According to PBE, K$_{2}$TaNbSe$_{6}$ (Pmm2, orthorhombic) has a density ρ of 4.682 g/cc, a mean NN distance of 2.659 Å, an a-axis length of 4.969 Å, a unit-cell edge length b of 9.870 Å, a c-axis lattice parameter of 5.972 Å and an avg. 1NN shell distance (Se site) of 2.515 Å.
According to vdW-DF-cx, FePSe$_{3}$ (R-3, rhombohedral) (-2.4% (0001) biaxial strain) (remark: doubtful) has a DOS within ~0.2 eV of E$_{F}$ of 0.518 states/eV per atom.
At the vdW-DF2 level, HgPbS2 (P4/mmm) shows a formation energy per atom of -0.51 eV per atom.
According to PET-OMat-S+D3(BJ) (machine-learned potential), K$_{3}$TaNb$_{2}$O$_{9}$ (Cmmm, orthorhombic) (uniaxially strained by +1% along [010], zero transverse strain) has a strain energy of 1.301 meV/atom and a σ (uniaxial, tension positive) of 3.162 GPa.
At the PBE level, SrAgNiAs$_{2}$ (I-4m2, tetragonal) (+1% (001) biaxial strain) shows a DOS within ~0.2 eV of E$_{F}$ of 0.358 states/eV per atom.
According to PBEsol, stishovite (SiO2) (P42/mnm) (+2.4% uniaxial strain along [110], other dimensions held) has a frequency of the lowest Γ-point optical mode (negative values denote imaginary frequencies) of 222.0 1/cm and a mean clamped-ion dielectric constant of 3.513. Measurements on unstrained SiO2 (amorphous) find an electronic permittivity of 2.13 (293 K, square of refractive index).
According to revPBE, LiPbBi (F-43m, cubic) has a DOS within ~0.2 eV of E$_{F}$ of 0.224 states/eV per atom and a Fermi-surface average of v$_{F}$ of 4.341 10⁵ m/s.
According to PBE, WMo (Cmmm, orthorhombic) (-2.4% (001) biaxial strain) has a frequency of the lowest Γ-point optical mode (negative values denote imaginary frequencies) of 139.1 1/cm.
At the r2SCAN+rVV10 level, HfNbSe4 (P2/m) (at 2 GPa) shows a DOS within ~0.2 eV of E$_{F}$ of 0.393 states/eV per atom.
According to revPBE, SiC (silicon carbide) (P3m1, trigonal) (remark: doubtful: it includes the strain energy of another functional's geometry) has a formation energy per atom of 0.50 eV per atom. When SiC (phase not stated) is measured, the formation enthalpy is -65.3 kJ/mol (298 K, marked uncertain).
According to PET-MAD-S 1.6 (machine-learned potential), TiVGe2 (R-3m) has a compression modulus of 109 GPa.
According to PBE+D4, CaMg2As2 (P-3m1) (+0.8% biaxial strain in the (0001) plane) (remark: doubtful; without LO-TO splitting) has a top zone-centre optical mode of 259 1/cm.
According to SevenNet-0 (machine-learned potential), Hf$_{3}$Nb$_{3}$CrN$_{7}$ (Cm, monoclinic) has an arithmetic mean of the Voigt and Reuss shear moduli of 76.50 GPa, an E$_{VRH}$ of 210.6 GPa, a Poisson's ratio (Hill) of 0.377, a longitudinal sound speed in the polycrystalline material of 6.143 km s⁻¹, a speed of sound (shear waves, polycrystal) of 2.732 km s⁻¹ and an elastic Debye temperature θ$_{D}$ of 410.7 K.
According to PBE, In$_{2}$Al$_{3}$AsSb$_{4}$ (Imm2, orthorhombic) has an atomic volume of 31.1 Å³ per atom.
At the CHGNet 0.3.0+D3(BJ) (machine-learned potential) level, Cu$_{2}$CdSnTe$_{4}$ (I-42m, tetragonal) shows an atomic volume of 29.7 Å³ per atom.
At the HSE06@PBE level, PbZrO$_{3}$ (lead zirconate) (P4mm, tetragonal) shows a computed band gap of 3.16 eV.
At the PET-OMat-S (machine-learned potential) level, Ti$_{6}$NbN$_{7}$ (R-3m, rhombohedral) shows an atomic volume of 9.8 Å³ per atom.
According to PBE+SOC, LiBr (lithium bromide) (P6$_{3}$/mmc, hexagonal) has an atomic volume of 21.2 Å³ per atom. In experiments on LiBr (Fm-3m), the volume is 20.81 Å³/atom (diffraction).
At the SevenNet-l3i5 (machine-learned potential) level, HfZrO4 (I41md) shows an atomic volume of 11.5 Å³ per atom.
At the LDA level, K$_{2}$SiF$_{6}$ (potassium hexafluorosilicate) (Fm-3m, cubic) (-0.5% (111) biaxial strain) shows a static dielectric constant κ of 4.8.
According to LDA, Al$_{8}$As$_{7}$Sb (Pm, monoclinic) (ε_[010] = -2.4%, uniaxial) (remark: doubtful) has a hole conductivity effective mass (directional harmonic mean) of 0.282 mₑ.
At the PBEsol level, Hg$_{2}$CdSTe$_{2}$ (Imm2, orthorhombic) shows an atomic volume of 31.2 Å³ per atom.
According to r2SCAN0, Mn$_{2}$P$_{2}$S$_{3}$Se$_{3}$ (R3, rhombohedral) has a net spin moment of 0.00 Bohr magnetons per atom.
At the LDA level, an atomically thin sheet of TiVP$_{2}$S$_{6}$ (-0.8% in-plane biaxial strain) shows a mean NN distance of 2.120 Å, a thickness d from the bottommost to the topmost atom of 3.143 Å, a shortest V nearest-neighbour distance of 2.403 Å and a maximum distance from V to its first-shell neighbors of 2.403 Å.